1. Al2 B2 In1 N5 (Imm2, orthorhombic), -1.5% uniaxial strain parallel to [001]: r2SCAN calculated smallest direct gap 2.797 eV
2. S1 Sc2 (P-3m1, trigonal), +2.4% uniaxial strain parallel to [1-100]: SCAN DOS near E$_F$ (about ±0.2 eV) 1.009 states/eV per atom, average band velocity magnitude at E$_F$ 2.423 10⁵ m/s
3. zinc-blende MgTe: PBEsol volume per atom 33 Å3/atom; vs experimental value: MgTe (P63mc): volume = 33.00 Å³/atom (diffraction)
4. AgZn2InO4 (I-42m), -3% uniaxial strain along [110]: BEEF-vdW minimum optical phonon frequency ω$_{min}$ at the Γ point (imaginary modes negative) 53.73 1/cm
5. Cu2 Ir1 Ni1 (Pmm2, orthorhombic): optPBE-vdW DOS near E$_F$ (about ±0.2 eV) 1.260 states/eV per atom, average band velocity magnitude at E$_F$ 2.302 10⁵ m/s
6. Ba1 Pb3 Pt1 (I4mm, tetragonal): optPBE-vdW (remark: doubtful) DOS near E$_F$ (about ±0.2 eV) 0.411 states/eV per atom
7. C5 Cu1 Fe1 N6 O1 (I4mm, tetragonal): PBEsol+U+SOC largest local magnetic moment (spin contribution) 0.716 Bohr magnetons, magnitude of the largest atomic orbital magnetic moment 0.132 Bohr magnetons
8. Mg2 S3 Sn1 (P-3m1, trigonal): LDA harmonic mean of the directional hole effective masses 0.430 m₀, G$_{Hill}$ 42.11 GPa, Hill-averaged Young's modulus 106.8 GPa, elastic modulus C$_{11}$ 123.5 GPa, elastic modulus C$_{12}$ 45.77 GPa
9. As3 Ga1 In5 P1 Sb2 (P1, triclinic): LDA volume per atom 28 Å3/atom
10. Br2 Cl4 In1 Rb1 Sn1 (C2, monoclinic): PET-MAD-S 1.6 (machine-learned potential) (remark: doubtful: it relaxed to a cell whose proportions differ from the given one's by over 8%) formation enthalpy -1.4 eV/atom
11. RbMgAs (P4/nmm), on the lattice of RbMgP: CAM-B3LYP calculated smallest direct gap 4.752 eV
12. Co5 Ir1 Ta2 (Amm2, orthorhombic): PET-OMat-S (machine-learned potential) (remark: without LO-TO splitting) highest-frequency Γ mode without LO–TO splitting 267 1/cm
13. Hg1 S1 Se4 Zn4 (R3m, rhombohedral), (10-10) biaxial strain, ε = +1%: Stillinger-Weber (force field) minimum optical phonon frequency ω$_{min}$ at the Γ point (imaginary modes negative) 37.08 1/cm
14. N1 Ti1 Zr1 (Cmmm, orthorhombic): r2SCAN theoretical density 5.976 g/cm3, avg. NN distance r$_{NN}$ 2.153 Å, cell parameter a 7.012 Å, cell length b 7.661 Å, c 3.168 Å, average distance between Zr and its 3 nearest neighbours 2.243 Å
15. Hf1 O8 Si2 Ti1 (C222, orthorhombic): r2SCAN minimum optical phonon frequency ω$_{min}$ at the Γ point (imaginary modes negative) 123.9 1/cm
16. ordered AuBr$_{1.5}$Cl$_{0.5}$ (Pm, monoclinic), under 8 GPa pressure: LDA volume per atom 20 Å3/atom
17. Ge7 Pb1 (I-42m, tetragonal): PBEsol DOS near E$_F$ (about ±0.2 eV) 0.051 states/eV per atom, G$_{Hill}$ 37.27 GPa, Hill-averaged Young's modulus 92.27 GPa, elastic modulus C$_{11}$ 95.00 GPa, elastic modulus C$_{12}$ 40.47 GPa, elastic modulus C$_{13}$ 40.72 GPa
18. Cu2 Se3 Si1 (Imm2, orthorhombic): r2SCAN formation enthalpy -0.3 eV/atom
19. Ag1 Pd1 (Fd-3m, cubic): revTPSS (remark: doubtful) DOS near E$_F$ (about ±0.2 eV) 0.517 states/eV per atom
20. TiCr2Mn (F-43m): optB88-vdW (remark: without LO-TO splitting) highest-frequency Γ mode without LO–TO splitting 315 1/cm
21. As1 O4 P1 (Cmcm, orthorhombic): GW (G₀W₀@PBEsol) calculated smallest direct gap 6.213 eV
22. Ga3 Ir1 La1 (I4mm, tetragonal): MACE-MPA-0 (machine-learned potential) minimum optical phonon frequency ω$_{min}$ at the Γ point (imaginary modes negative) 67.04 1/cm
23. Cu4SSeTe2 (P3m1), +3% biaxial strain in the (10-10) plane, other dimensions held: PBEsol minimum optical phonon frequency ω$_{min}$ at the Γ point (imaginary modes negative) 36.96 1/cm
24. In4S4TeSe (Imm2): HSE06 mixing energy relative to In$_2$S$_2$Te and In$_2$S$_2$Se in the I41md structure 0.920 meV per atom